According to r²SCAN, rhombohedral Ta4Nb3 [R-3m] has a ΔEf of 0.00 eV atom⁻¹.
At the r²SCAN+rVV10 level, triclinic C12H18N4O6U [P-1] shows a ΔEf of -0.56 eV atom⁻¹.
At the r²SCAN level, orthorhombic rubidium metaphosphate [Cmcm] shows a ΔEf of -2.38 eV atom⁻¹. In the lab, RbPO3 (P21/c) shows a formation enthalpy of -1237 kJ/mol (298.15 K, National Bureau of Standards evaluation of decomposition pressures).
At the r²SCAN level, orthorhombic HfTi2Ir2In3 [Amm2] shows a ΔEf of -0.63 eV atom⁻¹.
According to r²SCAN, monoclinic Sc4Au2In5 [P2/m] has a ΔEf of -0.62 eV atom⁻¹.
According to r²SCAN, rhombohedral Ba2MgNiIn6 [R-3m] has a ΔEf of -0.38 eV atom⁻¹.
According to r²SCAN+U, triclinic Li4Ni7O14 [P-1] has a ΔEf of -1.24 eV atom⁻¹.
At the r²SCAN+rVV10 level, rhombohedral Li2HgCdI6 [R3] shows a ΔEf of -0.83 eV atom⁻¹.
At the r²SCAN+rVV10 level, monoclinic BaAgNbSe4 [P21/m] shows a ΔEf of -1.10 eV atom⁻¹.
According to r²SCAN, SrSc4Zn5 [P4/mmm] has a ΔEf of -0.33 eV atom⁻¹.
According to r²SCAN, Mg2RhPt [P4/mmm] has a ΔEf of -0.71 eV atom⁻¹.
According to r²SCAN, orthorhombic HgZnS2 [Pna21] has a ΔEf of -0.59 eV atom⁻¹.
According to r²SCAN, Os2O5 [C2/c] has a ΔEf of -1.09 eV atom⁻¹.
At the r²SCAN level, RbNF6 [R-3] shows a ΔEf of -0.79 eV atom⁻¹.
At the r²SCAN level, RhPdGe [F-43m] shows a ΔEf of -0.49 eV atom⁻¹.
According to r²SCAN, tetragonal Ba2Rh4InSn3 [P-4m2] has a ΔEf of -0.62 eV atom⁻¹.